According to DFT (PBEsol), Hf₃GeO₈ (Cm, #8) has a mean distance from the Hf site to its 6 nearest neighbours of 2.063 Å.
At the Stillinger-Weber (force field) level, CdHg₄S₅ (P3m1, #156) shows a volume of 25.1 Å³ per atom.
According to WC, wurtzite GaAs (P63mc) has a volume of 23.0 Å³ per atom. As measured, GaAs (F-43m) has a volume of 22.59 Å³/atom (diffraction).
According to PET-OMAD-S (machine-learned potential), HfNb₂N₃ (P-3m1, #164) has a volume of 10.8 Å³ per atom.